Hf2ZrGeO8 (P2/m, no. 10), -1.5% isotropic strain within the (001) plane / r²SCAN / hole mass (harmonic mean over directions) 1.999 m_e / energy relative to the unstrained cell 5.545 meV/atom / mean in-plane stress, positive in tension -4.833 GPa
Ge2Sb2STe4 (Cm) / r²SCAN (remark: doubtful: the gap is so narrow that the bands may be inverted) / hole mass (harmonic mean over directions) 0.111 m_e
Na2H3CO4F (P21/m, no. 11), -1% isotropic strain within the (010) plane / PBE+D3(BJ) (remark: doubtful) / hole mass (harmonic mean over directions) 5.400 m_e
Ba3HfTi2O9 (Cmmm) / revTPSS (remark: doubtful) / hole mass (harmonic mean over directions) 1.223 m_e
LaYAl2S6 (R32, no. 155) / GGA-PBEsol / hole mass (harmonic mean over directions) 0.447 m_e
ordered Sc0.25Ga0.5Al0.25N (P-42m, no. 111) / r²SCAN / hole mass (harmonic mean over directions) 1.610 m_e / shear modulus (Hill average) 81.07 GPa / Young's modulus (Hill average) 211.9 GPa / elastic constant C11 250.5 GPa / elastic constant C12 152.7 GPa
γ-copper(I) iodide, +2% isotropic strain within the (111) plane / GGA-PBE / hole mass (harmonic mean over directions) 0.444 m_e / energy relative to the unstrained cell 4.884 meV/atom / mean in-plane stress, positive in tension 1.370 GPa; vs experiment: unstrained CuI (γ, F-43m): hole mass = 1.4 m_e
Na4AuCuP2 (C2/m), +3% biaxial strain in the (100) plane / GGA-PBE / hole mass (harmonic mean over directions) 0.485 m_e / energy relative to the unstrained cell 5.750 meV/atom / mean in-plane stress, positive in tension 1.446 GPa
delta-gallium selenide (P63mc, no. 186), ε_[11-20] = -0.5%, uniaxial / r²SCAN / hole mass (harmonic mean over directions) 0.313 m_e; vs experiment: GaSe (P63mc): hole mass = 1.33 m_e (film, 2 layers, in the basal plane, room-temperature ARPES)
lutetium niobate (P-4m2, no. 115) / GGA-PBE / hole mass (harmonic mean over directions) 1.525 m_e
ordered Zr0.75Hf0.25O2 (I-42m, no. 121), in the unit cell of Zr3GeO8 / GGA-PBE (remark: doubtful) / hole mass (harmonic mean over directions) 1.253 m_e
boron phosphide (P-6m2, no. 187), +2% isotropic strain within the (0001) plane / r²SCAN (remark: doubtful) / hole mass (harmonic mean over directions) 0.371 m_e
GeZrO4 (P-4m2, no. 115) / TPSS (remark: doubtful) / hole mass (harmonic mean over directions) 1.501 m_e
cubic cadmium selenide (F-43m, no. 216) / GGA-PBE / hole mass (harmonic mean over directions) 0.141 m_e; vs experiment: CdSe (P63mc): hole mass = 0.6 m_e (density-of-states)
Zn2SeTe (P3m1) / vdW-DF-C09 / hole mass (harmonic mean over directions) 0.238 m_e / shear modulus (Hill average) 22.97 GPa / Young's modulus (Hill average) 61.61 GPa / elastic constant C11 94.38 GPa / elastic constant C12 52.35 GPa
InGaS2 (P63mc) / PBE+D3(BJ) / hole mass (harmonic mean over directions) 0.317 m_e
ordered Sc0.5Al0.5N (R-3m, no. 166) / GGA-PBE / hole mass (harmonic mean over directions) 0.478 m_e
TiSiO4 (F-43m), at 4 GPa / GGA-PBEsol (remark: doubtful) / hole mass (harmonic mean over directions) 1.611 m_e
ordered ZnSnP1.5As0.5 (C2, no. 5), +2% (010) biaxial strain, out-of-plane dimension fixed / PBEsol+U / hole mass (harmonic mean over directions) 0.120 m_e
TlPbI3 (Pm-3m) / GGA-PBEsol / hole mass (harmonic mean over directions) 0.122 m_e
Sr2ZrSnO6 (P4/mmm), on the lattice of Ba2ZrSnO6 / AM05 (remark: doubtful) / hole mass (harmonic mean over directions) 1.211 m_e
Zn6S3SeTe2 (P3m1) / GGA-PBEsol / hole mass (harmonic mean over directions) 0.283 m_e
rock salt silver chloride, ε_[110] = +0.75%, uniaxial / LDA (remark: doubtful) / hole mass (harmonic mean over directions) 0.623 m_e
ZnY2Se4 (I-42m, no. 121) / GGA-PBE / hole mass (harmonic mean over directions) 0.919 m_e
ordered W0.5Mo0.5S1.5Te0.5 (P3m1, no. 156), shear strain of +0.75% between the [1-100] and [0001] directions / LDA / hole mass (harmonic mean over directions) 0.844 m_e
MnBi2S4 (R-3m, no. 166) / vdW-DF2 / hole mass (harmonic mean over directions) 0.547 m_e / largest spin moment on one atom 4.576 μB
3R-molybdenum disulfide, +1% isotropic strain within the (0001) plane / PBE+D3(BJ) / hole mass (harmonic mean over directions) 0.635 m_e / energy relative to the unstrained cell 2.758 meV/atom / mean in-plane stress, positive in tension 2.735 GPa; vs experiment: unstrained MoS2 (2H, P63/mmc): hole mass = 0.8 m_e (in the basal plane, 20 K, ARPES)
Ge2Ga2O5 (P-3m1, no. 164) / rev-vdW-DF2 / hole mass (harmonic mean over directions) 1.085 m_e
InGaO3 (R3c) / GGA-PBEsol / hole mass (harmonic mean over directions) 1.524 m_e
Cd6Te5Se (P31m, no. 157) / GGA-PBE / hole mass (harmonic mean over directions) 0.161 m_e
ordered Mg0.75Zn0.25Se (P3m1, no. 156) / WC / hole mass (harmonic mean over directions) 0.447 m_e
ordered Cd0.5Zn0.5S0.5Se0.5 (P3m1, no. 156), -1.5% isotropic strain within the (11-20) plane / GGA-PBE / hole mass (harmonic mean over directions) 0.311 m_e / energy relative to the unstrained cell 3.049 meV/atom / mean in-plane stress, positive in tension -1.349 GPa